tetragonal Ti$_{4}$RuPd (space group P4/mmm) (-1% biaxial strain in the (001) plane) was studied in HISS, where its lowest optical-branch frequency at the BZ center (negative for an imaginary mode) equals 108.4 cm-1.

Within r2SCAN, Ru4Zn3NiP4 (space group P-43m) is found to have a lowest optical-branch frequency at the BZ center (negative for an imaginary mode) of 88.26 cm-1.

tetragonal AgZr$_{2}$Sn (space group I4/mmm) was studied in LDA, where its volume equals 19.6 A^3/atom.

Within PBEsol, Ta3Al5 (space group Cmmm) is found to have an elastic Debye temperature θ$_{D}$ of 387.6 K.

ScAu4 (space group I4/m) (+1.6% uniaxial strain along [110]) was studied in r2SCAN, where its electronic DOS in a window of about ±0.2 eV centered on the Fermi energy equals 0.276 states/eV per atom, its elastic strain energy equals 1.321 meV atom⁻¹ and its uniaxial stress (+ tensile, − compressive) equals 1.552 GPa.

Within r2SCAN, rhombohedral K$_{2}$BaMo$_{2}$O$_{8}$ (space group R-3m) (+2% uniaxial strain along [1-100]) is found to have a volume of 17.3 A^3/atom.

Within WC, orthorhombic IrRh$_{3}$ (space group Pmmm) is found to have an electronic DOS in a window of about ±0.2 eV centered on the Fermi energy of 1.221 states/eV per atom and an avg. Fermi velocity v$_{F}$ of 4.358 10⁵ m/s.

Within LDA, rhombohedral Au$_{4}$CaSb$_{2}$ (space group R-3m) is found to have an electronic DOS in a window of about ±0.2 eV centered on the Fermi energy of 0.207 states/eV per atom.

tetragonal HfSc$_{3}$Ta$_{4}$Ga$_{4}$ (space group I4mm) (-4.5% uniaxial strain along [100]) was studied in HSE06, where its calculated electronic band gap equals 0.00 eV.

Within HISS, tetragonal ordered GaP$_{0.4}$Sb$_{0.6}$ (space group I-4m2) (on the lattice of Al5P2Sb3) is found to have a calculated lowest direct band-gap energy E$_{dir}$ of 1.056 eV. As measured, GaP0.4Sb0.6 (alloy, zinc blende, F-43m) has a band gap of 1.04 eV (film, 300 K, spectroscopic ellipsometry).

Pd2InGa (space group Fm-3m) was studied in LDA, where its volume equals 15.4 A^3/atom.

Ca4AsSe2Cl (space group I4/mmm) was studied in PET-OMAD-S (machine-learned potential), where its E$_{f}$ equals -1.88 eV/atom.